compound; symmetry; system; theory; remark; result; experiment
2H-YCuO2; -; Ce_{Y}, site fraction 1/8; DFT-PBEsol; -; "lattice constant a 3.542 Å; lattice constant c 11.24 Å; mean distance from the doped site to its 6 nearest neighbours 2.341 Å; change in volume per atom 1.430 %"; -
Ti4CoBi2; C2/c; neutral V_{Bi}, 28-atom cell, μi = μi(pure element); DFT-HSE06; doubtful: it includes the strain energy of another functional's geometry; defect formation energy 3.23 eV; -
Ti3TaIn2; P4/mmm; (110) surface, 9.3 Å film; OFR2; doubtful: it includes the strain energy of another functional's geometry; surface energy 1.79 J/m2; -
NaC(0 1 0); Immm; film thickness 13.5 Å; HSE12; -; calculated smallest direct gap 4.800 eV; -
theta-Al2Cu; I4/mcm; -; DFT-r2SCAN; -; "lattice constant a 6.013 Å; lattice constant c 4.777 Å"; a = 6.07, c = 4.87 Å (θ)
Sc4Ru2PdGa; R-3m; -; DFT-r2SCAN; -; density of states within about 0.4 eV of the Fermi level 0.467 states/eV per atom; -
BaCu2In; P63/mmc; -; DFT-PBEsol; -; lowest optical phonon at the zone centre (negative if imaginary) 34.18 cm⁻¹; -
VMoO5; Cm; -; DFT-HSE06; -; calculated band gap 0.00 eV; VMoO5 (P4/n): band gap = 1.6 eV (photoacoustic spectroscopy)
TaNbCr2B4; Cm; -; DFT-PBEsol; -; "density of states within about 0.4 eV of the Fermi level 0.538 states/eV per atom; energy of mixing from NbCrB2 and TaCrB2 in the Amm2 structure -0.561 meV/atom"; -
Na2LiTaS4; P-42m; W_{Ta}, site fraction 1/4; DFT-HSE06; -; "calculated widest gap near the Fermi level 2.423 eV; calculated gap between filled and empty levels 1.105 eV; net spin moment of the cell 1 μB; largest spin moment on one atom 0.663 μB"; -
Rb2MgZnF6; P4/mmm; Ga_{Zn}, site fraction 1/4; mBEEF; -; "net spin moment of the cell 1 μB; largest spin moment on one atom 0.561 μB"; -
YCu2As2; P-3m1; -; DFT (LDA); doubtful: it includes the strain energy of another functional's geometry; energy of formation -0.57 eV/atom; -
Ti5Ge3N; P63/mcm; neutral V_{N}, periodic cell with 36 atoms; DFT-r2SCAN; -; density of states within about 0.4 eV of the Fermi level 0.586 states/eV per atom; -
simple cubic Po(1 1 1); -; film thickness 11.4 Å; DFT-HSE06; doubtful: it includes the strain energy of another functional's geometry; surface energy 0.25 J/m2; -
Zr2Ti4CrN7; I4/mmm; -; DFT-r2SCAN; not the ground state; "density of states within about 0.4 eV of the Fermi level 0.404 states/eV per atom; spin polarisation near the Fermi level -0.34 %; largest spin moment on one atom 2.564 μB"; -
Ba4CaZn; P4/mmm; -; PET-OMat-S (machine-learned potential); -; volume 50.3 Å³/atom; -